Calculations on HfZrTi2N4 (Cmmm, #65) with r2SCAN yield a unit-cell parameter a of 6.259 Å, a lattice parameter b of 8.827 Å, a unit-cell parameter c of 3.127 Å, a volumetric mass density of 8.102 g cm⁻³, an average nearest-neighbor distance ⟨d_NN⟩ of 2.196 Å and a min. Zr–1NN distance of 2.229 Å.
Calculations on MgCdSnGeO6 (R3, #146) (+2% axial strain in the [1-100] direction) with r2SCAN yield an orientationally averaged effective hole mass (harmonic average) of 1.957 m_e.
With PBE, we obtain for Sn2Pb2Se3Te (Pmmm, #47) an average volume per atom of 30.3 Å3/atom.
With PBE+rVV10L, we obtain for W2NbC3 (P-3m1) a density of states at the Fermi level of 0.429 states/eV per atom.
With MACE-MPA-0 (machine-learned potential), we obtain for BaSrZn2Ge2 (P-6m2, #187) a compression modulus of 43 GPa.
Calculations on ScTaO4 (P21/c, #14) (under biaxial strain of -2.4% in the (001) plane) with PBE yield an elastic strain energy of 13.24 meV per atom and an average in-plane stress (tensile positive) of -7.038 GPa.
Calculations on ordered Hf0.25Ti0.75Si (Pmmm, #47) (uniaxial [001] strain of -2.25%, laterally clamped) with MACE-MPA-0 (machine-learned potential) yield an elastic strain energy of 6.055 meV per atom and a tension-positive uniaxial stress of -5.842 GPa.
Calculations on KFe2S6 (Fd-3m) (at 2 GPa) with PBE (remark: not the ground state) yield a unit-cell parameter a of 11.26 Å, a volumetric mass density of 3.194 g cm⁻³, an average nearest-neighbor distance ⟨d_NN⟩ of 2.350 Å, a min. Fe–1NN distance of 2.246 Å, a first-shell Fe bond distance (max.) of 2.246 Å and a relative volume change of -4.455 %.
Calculations on MgRu6As2P2 (Amm2, #38) (under biaxial strain of -1% in the (001) plane) with PBE yield an average volume per atom of 14.4 Å3/atom.
Calculations on a two-dimensional crystal of NbS2 with PBE yield a D(E) averaged from about 0.2 eV below to about 0.2 eV above E_F of 0.836 states/eV per atom.
Calculations on rutile GeO2 (P42/mnm) with PBE (remark: doubtful) yield a static dielectric constant ε_0 of 15.3. As measured, it has a static permittivity of 14.5 (single crystal, in the basal plane, infrared reflectance).
Calculations on FeTaO2Se2 (P2/m) (+1.5% uniaxial strain along [001], other dimensions held) with PBEsol yield a D(E) averaged from about 0.4 eV below to about 0.4 eV above E_F of 0.521 states/eV per atom, a highest spin moment of any atom of 3.102 Bohr magnetons, an elastic strain energy of 1.633 meV per atom and a tension-positive uniaxial stress of 2.358 GPa.
With PBEsol, we obtain for Au4Ag5Sn3 (P3m1, #156) (under biaxial strain of +2.4% in the (0001) plane) an average volume per atom of 19.1 Å3/atom.
With PBE+U, we obtain for Sr2IrMnO6 (P21/c, #14) a highest spin moment of any atom of 4.430 Bohr magnetons.
With PBE, we obtain for AgInB2C2 (P-3m1, #164) (3 GPa) a D(E) averaged from about 0.2 eV below to about 0.2 eV above E_F of 0.190 states/eV per atom.
Calculations on Al2B4N5P (P3m1) with LDA (remark: doubtful: it includes the strain energy of another functional's geometry) yield an E_form of -0.61 eV per atom.
With PBEsol, we obtain for BaSrHfSnO6 (F-43m) (+0.75% uniaxial strain along [110]) a volumetric mass density of 7.386 g cm⁻³, an average nearest-neighbor distance ⟨d_NN⟩ of 2.221 Å, a min. O–1NN distance of 2.049 Å, a first-shell O bond distance (max.) of 2.061 Å and a mean transverse strain ε_trans of -0.191 %.
Calculations on GaAlSe3 (Pmn21, #31) with PBE+D3(BJ) yield a calculated min. direct gap of 0.568 eV.
With r2SCAN, we obtain for CsTlHBr (P4mm, #99) an electron effective mass of 0.39 m_e.
Calculations on SrZrO3 (Imma) (+2.4% shear strain between [010] and [001]) with rigid-ion Morse (force field) yield an elastic strain energy of 1.766 meV per atom and a shear stress of 1.669 GPa.
With PBE, we obtain for IrAl5Cu (P-6m2, #187) (under biaxial strain of +3% in the (0001) plane) a unit-cell parameter a of 2.964 Å, a unit-cell parameter c of 28.90 Å, a volumetric mass density of 5.902 g cm⁻³, an average nearest-neighbor distance ⟨d_NN⟩ of 2.631 Å, a min. Al–1NN distance of 2.573 Å and a first-shell Al bond distance (max.) of 2.964 Å.
With MACE-MPA-0 (machine-learned potential), we obtain for GaAl2P3 (P3m1, #156) (remark: without LO-TO splitting) an ω_max(Γ) of 436 cm⁻¹.
Calculations on rock-salt ZnTe (Fm-3m) with PET-OMAD-S (machine-learned potential) yield an average volume per atom of 22.7 Å3/atom. Experimentally, ZnTe (F-43m) has a volume of 28.08 Å³/atom (diffraction).
With r2SCAN, we obtain for ordered Si0.5Ge0.5 (I-4m2, #119) an average volume per atom of 21.5 Å3/atom.
With PBE, we obtain for Mn2NiAuAs2 (R3m) a D(E) averaged from about 0.2 eV below to about 0.2 eV above E_F of 0.253 states/eV per atom, a spin polarisation near the Fermi level of 59.26 % and a highest spin moment of any atom of 4.028 Bohr magnetons.
With PBE, we obtain for CaSn (Cmcm, #63) (-2% axial strain in the [001] direction) a calculated bandgap energy of 0.00 eV.
Calculations on NbSiC2 (P63mc, #186) with PBEsol yield an average volume per atom of 12.1 Å3/atom.
With HSE06, we obtain for a two-dimensional crystal of MnBi2Se4 an EA of 4.29 eV.
With LDA, we obtain for InAlPAs (P3m1) an average volume per atom of 23.6 Å3/atom.
With GFN1-xTB (tight binding), we obtain for W2Mo2S7Se (P3m1, #156) (remark: doubtful: it relaxed to a cell whose proportions differ from the given one's by over 8%) an electron effective mass of 0.85 m_e.
With PBEsol, we obtain for AuCo2Sn (P-6m2) (spins ferromagnetic) an E_form of 0.27 eV per atom.
With PBE, we obtain for RuFeGa2 (P4/mmm, #123) (6 GPa) a D(E) averaged from about 0.2 eV below to about 0.2 eV above E_F of 0.973 states/eV per atom, a mean magnitude of the group velocity on the Fermi surface of 3.163 10⁵ m/s, a spin polarisation near the Fermi level of -55.29 % and a highest spin moment of any atom of 1.002 Bohr magnetons.